DFT results

LiAgGa2S4 [#121], -1.2% biaxial strain in the (001) plane by GW (G0W0@r2SCAN) => theoretical smallest valence-to-conduction band gap at the same k-point 3.017 eV
CuHg2GaSe4 [#82] by SevenNet-0 (machine-learned potential) => bulk modulus K 49 GPa
YNiGa2 [#166] by HSE12 => density of electronic states g(E) within roughly 0.2 eV on either side of the Fermi level 0.355 states/eV per atom, Fermi velocity averaged over the Fermi surface 6.429 10⁵ m/s
InGaAsBi [P-4m2], on the lattice of InGaAsSb by DFT-r2SCAN (remark: without LO-TO splitting) => highest-frequency Γ mode without LO–TO splitting 238 1/cm
Ca2PdPt [#225] by DFT (LDA) (remark: doubtful) => Fermi velocity averaged over the Fermi surface 5.243 10⁵ m/s
BaIn2O4 [#182] by SevenNet-0 (machine-learned potential) => volume 20.1 Å3/atom [lab value: BaIn2O4 (P21/c): volume 14.68 Å³/atom (diffraction)]
RbSnAs [#156] by WC => enthalpy of formation -0.37 eV per atom
K2Rb2SeTe [#160] by DFT-PBEsol (remark: doubtful) => hole conductivity effective mass (directional harmonic mean) 2.440 mₑ